DFT results

Pb2ZrSnO6 (P4/mmm)
functional: r2SCAN meta-GGA
remark: doubtful: it includes the strain energy of another functional's geometry
E_form: -2.15 eV/atom

AlScYN3 (Imm2), +2.4% (001) biaxial strain
functional: DFT (PBE)
computed Eg: 0.56 eV

Ga4Tl4S3Se5 (P3m1), -1% (0001) biaxial strain
functional: PET-MAD-S 1.6+D3(BJ) (machine-learned potential)
E(ε) − E(0): 1.520 meV atom⁻¹
mean in-plane stress (negative in compression): -0.939 GPa

In2BAl2N5 (R3m)
functional: PET-OMat-S (machine-learned potential)
E_form: -0.43 eV/atom

In2PSb (P-4m2)
functional: MACE-MPA-0 (machine-learned potential)
lowest q = 0 optical phonon frequency ν_opt (minus sign if imaginary): 53.67 1/cm

Al3In2CuO8 (Cm)
functional: MACE-MPA-0 (machine-learned potential)
E_form: -2.27 eV/atom

Pd5VBr2, 2D form
functional: DFT (PBEsol)
total magnetic moment per atom: 0.12 μ_B/atom

Hg3SeTe2 (P3m1)
functional: PET-MAD-S 1.6 (machine-learned potential)
remark: without LO-TO splitting
highest-frequency Γ mode without LO–TO splitting: 158 1/cm

CsCl (cesium chloride) (Pm-3m), -4.5% (110) biaxial strain
functional: PET-OMAD-S (machine-learned potential)
remark: without LO-TO splitting
highest-frequency Γ mode without LO–TO splitting: 136 1/cm
lab value: CsCl (Pm-3m): highest zone-centre phonon 101 cm⁻¹ (film, far-infrared transmission)

Zr2CN (P4/mmm)
functional: LAK
N(E) within ~0.2 eV of EF: 0.227 states/eV per atom
average vF: 8.834 10⁵ m/s

cubic diamond (carbon), at 6 gigapascals
functional: HSE06@PBE
computed Eg: 5.29 eV
lab value: C (diamond, Fd-3m) at ambient pressure: band gap 5.45 eV (298 K)

CoGa2O4 (Fd-3m)
functional: vdW-DF-cx
hole eff. mass (directional harmonic avg.): 3.132 m_0
max. atomic spin moment ms: 2.557 Bohr magnetons

AlSb2PTe5 (P-3m1), P-3m1 configuration, 0% heteroatomic pairs
functional: MACE-MPA-0 (machine-learned potential)
remark: doubtful: it includes the strain energy of another functional's geometry
E_form: -0.07 eV/atom

SnRu2SeS2 (Pc), uniaxial [010] strain of +3%, laterally clamped
functional: DFT (PBEsol)
E(ε) − E(0): 13.35 meV atom⁻¹
uniaxial stress σ (positive in tension): 8.056 GPa

NbTaLu2O8 (C2)
functional: r2SCAN meta-GGA
E_form: -3.51 eV/atom

ZnPbCs2Br6 (Pmm2)
functional: DFT (PBE)
computed direct band gap: 2.031 eV

Al4YBN6 (P3m1), at 3 gigapascals
functional: HSE06@PBE
computed direct band gap: 3.921 eV

AlHf4N3 (P63/mmc)
functional: PW91
N(E) within ~0.4 eV of EF: 0.240 states/eV per atom

Ge2HfN4 (Cc), +1.5% biaxial strain in the (100) plane
functional: r2SCAN+D3(BJ)-ATM+SOC
computed direct band gap: 1.918 eV

tetragonal perovskite PTO
functional: DFT (PBE)
remark: doubtful: it relaxed to a cell whose proportions differ from the given one's by over 8%
volume: 14.1 Å3/atom
lab value: volume 12.62 Å³/atom (298 K, diffraction)

Ga2CdZn2GeO8 (Cm), ε_[010] = -1%, uniaxial
functional: DFT (PBE)
me*: 0.16 m_0

10H-silicon carbide (P3m1), ε_[0001] = +1%, uniaxial
functional: SevenNet-0 (machine-learned potential)
volume: 10.6 Å3/atom
lab value: unstrained SiC (P3m1): volume 10.34 Å³/atom (diffraction)

PbBaCs2Cl6 (P4/mmm), at 6 gigapascals
functional: PBE+D3
volume: 33.3 Å3/atom

fct PtCo
functional: DFT (PBE)
N(E) within ~0.2 eV of EF: 1.179 states/eV per atom
average vF: 3.609 10⁵ m/s
spin polarisation of the electronic states near the Fermi level: -67.08 %
max. atomic spin moment ms: 1.917 Bohr magnetons
lab value: ordered moment 1.7 μB (for Co, on a powder)